Simulation summary

Formula & Symmetry & Case & Theory & Remark & Result & experiment \\
\hline
NaInO$_2$ (sodium indium oxide) & R-3m & - & revPBE+D3 & - & V/N 13.1 A^3/atom & - \\
CoCu & I41/amd & - & EAM (force field) & - & V/N 11.4 A^3/atom & - \\
TiGeO$_4$ & Pmmm & +2% uniaxial strain parallel to [100] & GLLB-SC & - & calculated lowest direct band-gap energy E$_{dir}$ 3.037 eV & - \\
FeGaO$_3$ (iron gallium oxide) & R32 & - & DFT (PBEsol) & - & net spin moment 0.00 Bohr magnetons per atom & FeGaO3 (orthorhombic Pc2_1n, Pna21): saturation moment per atom 0.09 μB (ceramic, 5 K, vibrating sample magnetometry) \\
HgZn2Sn & F-43m & at 3 GPa & DFT (PBE) & doubtful & electronic DOS in a window of about ±0.2 eV centered on the Fermi energy 0.354 states/eV per atom & - \\
Ga2Sb4Te9 & - & sheet & DFT (r2SCAN) & - & EA 4.49 eV & - \\
Mg$_2$Cd$_3$ZnTe$_6$ (magnesium cadmium zinc telluride) & C222 & uniaxial [100] strain of +1%, laterally clamped & DFT (r2SCAN) & - & reciprocal of the direction-averaged inverse hole effective mass 0.365 m_0; E$_{strain}$ 0.445 meV atom⁻¹; uniaxial stress σ (positive in tension) 0.534 GPa & - \\
AlSc$_2$N$_3$ (aluminum scandium nitride) & P-3m1 & - & MACE-MPA-0 (machine-learned potential) & - & c$_{44}$ 133.9 GPa; Poisson's ratio ν$_H$ in the Hill approximation 0.227; longitudinal sound speed in the polycrystalline material 9.824 km s⁻¹; S-wave velocity of the polycrystalline material 5.837 km s⁻¹; Θ$_D$ (elastic) 878.6 K & - \\
IrMoO$_5$ (iridium molybdenum oxide) & Pmma & - & DFT (r2SCAN) & - & calculated bandgap 0.00 eV & - \\
HgBiAlTe$_4$ (mercury bismuth aluminum telluride) & I-4 & - & PET-OMAD-S (machine-learned potential) & - & frequency of the lowest Γ-point optical mode (negative values denote imaginary frequencies) 28.84 cm^-1 & - \\
GaInSTe & Pm & biaxially strained by +2.4% in the (001) plane & HSE06@PBE & - & calculated bandgap 1.29 eV & - \\
wurtzite BN & - & +1% uniaxial strain parallel to [0001] & vdW-DF-cx & - & V/N 6.0 A^3/atom & unstrained BN (F-43m): volume 5.91 Å³/atom (diffraction) \\
InBiSb$_2$Te$_6$ & - & isolated sheet, ε$_{biax}$ = +2.4% in plane & DFT (PBEsol) & doubtful & ionisation energy 5.16 eV & - \\
Cs$_2$IBr & Fm-3m & - & HSE06@PBE & - & calculated bandgap 5.30 eV & - \\
MgZn5Se6 & Pmm2 & - & HSE06@PBE & - & calculated lowest direct band-gap energy E$_{dir}$ 2.513 eV & - \\
TiCo2Al & P4/mmm & -1.6% uniaxial strain along [001] & SevenNet-0 (machine-learned potential) & - & V/N 12.4 A^3/atom & - \\